Computed values

[DFT-HSE06] As7 S48 Sb24 Y1 (Cm): calculated band gap = 1.52 eV
[r2SCAN0] Hf7 Mo1 O16 (Fm-3m): calculated band gap = 5.17 eV
[G0W0 with spin-orbit coupling] ZnGa2O4 spinel: calculated band gap = 4.98 eV
[DFT-HSE06] Br3 Cd1 Cs1 (Pnma): calculated band gap = 4.21 eV; vs expt.: Br3 Cd1 Cs1 (P63/mmc): optical gap 4.1 eV (experimental value quoted from earlier work)
[DFT-HSE06] Ba16 Hf3 O48 Si1 Ti12 (I4mm): calculated band gap = 3.41 eV
[DFT-HSE06] Cu5 Ge2 S7 (C2): calculated band gap = 0.00 eV
[DFT-HSE06] Mg(OH)F (Pnma): calculated band gap = 6.93 eV
[DFT-r2SCAN] O17 Ti9 (P-1): calculated band gap = 0.00 eV
[DFT-r2SCAN] Al4 Mn1 Pd2 (R-3m): calculated band gap = 0.00 eV
[DFT-r2SCAN] Mo1 Ta3 W6 (P21/m): calculated band gap = 0.00 eV
[QSGW] Ag2GeTe2Se (Cmc21): calculated band gap = 0.84 eV
[r2SCANh] Ag16 Ga15 S24 Sc1 Te8 (P1): calculated band gap = 2.04 eV
[r2SCAN+rVV10] Ag1 Te2 (C2/m): calculated band gap = 0.00 eV
[DFT-HSE06] Cd1 Gd1 Rb1 Se3 (Cmcm): calculated band gap = 2.97 eV
[r2SCANh] Ge3 P16 Si4 Ti1 Zn8 (I-4): calculated band gap = 1.73 eV
[r2SCANh] Ag16Zn8GeSi7Se32 (I-4): calculated band gap = 1.90 eV
[DD-r2SCANH with spin-orbit coupling] Bi4 Mg1 O8 (P-1): calculated band gap = 1.97 eV
[DFT-HSE06] I6 S1 Sn4 (C2/m): calculated band gap = 1.75 eV
[DFT-r2SCAN] Ge2 Pd1 Rb6 (R-3m): calculated band gap = 0.00 eV
[DFT-HSE06] As1 Ca3 N1 (Pm-3m): calculated band gap = 1.50 eV
[DFT-r2SCAN] O1 Sc2 Sn1 (Pnma): calculated band gap = 0.00 eV
[DFT-HSE06] K2 N2 Si1 (Ibam): calculated band gap = 3.23 eV
[DFT-HSE06] Mg4Te3Se (Pmn21): calculated band gap = 3.32 eV
[DD-r2SCANH with spin-orbit coupling] Ba5Nb4O15 (P-3m1): calculated band gap = 4.89 eV; vs expt.: band gap 3.8 eV
[r2SCAN+rVV10] Hf2SiAsTe2 (P-4m2): calculated band gap = 0.00 eV
[DFT-HSE06] Sr5SeS4 (I4/mmm): calculated band gap = 3.30 eV
[DFT-HSE06] Ag16 Cu8 P7 Rh1 Se32 (P1): calculated band gap = 1.08 eV
[DFT-HSE06] Cu2MgGeTe4 (I-42m): calculated band gap = 0.86 eV
[DFT-HSE06] Ce2FeO5 (Pnma): calculated band gap = 0.34 eV
[DFT-HSE06] BaWO4-II: calculated band gap = 5.08 eV
[G0W0 with spin-orbit coupling] NaInBr4 (P212121): calculated band gap = 5.10 eV
[DFT-HSE06] Al1 Ca1 F1 O4 Sr2 (Fmmm): calculated band gap = 6.11 eV